Crystal & Space group & Case & Method & Computed smallest direct gap [eV] & experiment \\
\hline
cubic boron nitride & - & (001) biaxial strain, ε$_∥$ = +2%, ε$_⊥$ = 0 & HSE06@PBE & 10.21 & BN (hexagonal layered, P63/mmc): smallest direct gap 6.36 eV (film, 300 K, photocurrent excitation spectroscopy) \\
LiPN$_2$ & I$\bar{4}$2d, No. 122 & -1% [100] uniaxial strain & HSE06@PBE & 5.953 & - \\
HfGeN$_2$ & R3m, No. 160 & - & HSE06 hybrid DFT & 2.194 & - \\
GaBAs$_2$ & P$\bar{4}$m2, No. 115 & - & r2SCAN meta-GGA & 0.959 & - \\
Cs2TeI6 & Fm-3m & - & HSE06@PBE & 2.154 & - \\
zinc-blende beryllium telluride & - & biaxially strained by +3.6% in the (110) plane & GW (G0W0 from PBE) & 4.033 & unstrained BeTe (F-43m): smallest direct gap 4.1 eV (298 K) \\
calcium carbodiimide & R$\bar{3}$m, No. 166 & P = 2 GPa & r2SCAN meta-GGA & 4.799 & - \\
α-potassium hydrogen fluoride & I4/mcm, No. 140 & - & HSE06@PBE & 9.419 & - \\
strontium monosulfide & Fm$\bar{3}$m, No. 225 & at the lattice parameters of BaS & DFT (PBEsol) & 2.727 & unstrained SrS (NaCl structure, Fm-3m): smallest direct gap 4.83 eV (2 K, at X) \\
GaBNP & P3m1, No. 156 & (0001) biaxial strain, ε$_∥$ = +3%, ε$_⊥$ = 0 & DFT (PBEsol) & 0.257 & - \\
BaAlSiH & P3m1, No. 156 & - & GW (G0W0 from LDA) & 1.603 & - \\
NaCl-type strontium monoxide & - & P = 9 GPa & HSE06@PBE & 4.987 & SrO (NaCl structure, Fm-3m) at ambient pressure: smallest direct gap 5.79 eV (2 K, at X) \\
chalcopyrite copper aluminium disulphide & I$\bar{4}$2d, No. 122 & - & DFT (PBEsol) & 1.764 & band gap 3.5 eV (chalcopyrite, 298 K) \\
β-strontium carbodiimide & - & (0001) biaxial strain, ε$_∥$ = +1.6%, ε$_⊥$ = 0 & DFT (PBEsol) & 4.068 & - \\
disodium telluride & Fm$\bar{3}$m, No. 225 & -0.8% [110] uniaxial strain & SCAN & 2.635 & - \\
cubic calcium difluoride & - & - & HSE06@PBE & 9.701 & smallest direct gap 12.1 eV (far-UV reflectance) \\
dicopper oxide & Pn$\bar{3}$m, No. 224 & P = 4 GPa & DFT (PBEsol) & 0.621 & Cu2O (cuprite, Pn-3m) at ambient pressure: band gap 2.1 eV \\
geikielite (MgTiO3) & R-3 & - & DFT (PBEsol) & 3.608 & band gap 3.7 eV (298 K) \\
wurtzite GeC & P63mc & +2% biaxial strain in the (0001) plane & GW (G0W0 from PBE) & 3.220 & - \\
antifluorite Rb2Se & Fm-3m & - & GW (G0W0 from PBEsol) & 3.712 & - \\
indium monochloride & Cmcm, No. 63 & - & DFT (PBE) & 1.546 & - \\
ScInAlN3 & P3m1 & on the lattice of ScInGaN3 & DFT (PBE) & 2.320 & - \\
InBN2 & P-4m2 & -1% biaxial strain in the (001) plane & B3LYP & 2.437 & - \\
Al2PN & R3m & - & PBE0 & 0.870 & - \\
tetragonal platinous sulfide & - & biaxially strained by -1.5% in the (001) plane & DFT (PBEsol) & 0.407 & unstrained PtS (tetragonal, B17, P42/mmc): optical gap 0.8 eV (polycrystal) \\
3C-SiC & F-43m & at 10 GPa & DFT (PBE) & 4.574 & SiC (3C, F-43m) at ambient pressure: smallest direct gap 6.0 eV (298 K) \\
RbLaSe2 & R-3m & in the RbLaS2 lattice & HSEsol & 3.027 & - \\
Ge$_5$Si & P3m1, No. 156 & biaxially strained by +0.75% in the (11$\bar{2}$0) plane & DFT (PBEsol) & 0.168 & - \\
Ga$_3$P$_2$Sb & I$\bar{4}$m2, No. 119 & - & HSE06@PBE & 1.179 & Ga3P2Sb (alloy, F-43m): band gap 1.7 eV (film, spectroscopic ellipsometry) \\
rock-salt calcium monosulfide & - & P = 1 GPa & DFT (PBEsol) & 2.973 & CaS (NaCl structure, Fm-3m) at ambient pressure: smallest direct gap 5.34 eV (2 K, at X) \\
cubic perovskite caesium calcium fluoride & - & P = 6 GPa & GW (G0W0 from PBE) & 11.05 & - \\
Zn$_2$STe & P$\bar{4}$m2, No. 115 & - & HSE06@PBE & 1.823 & - \\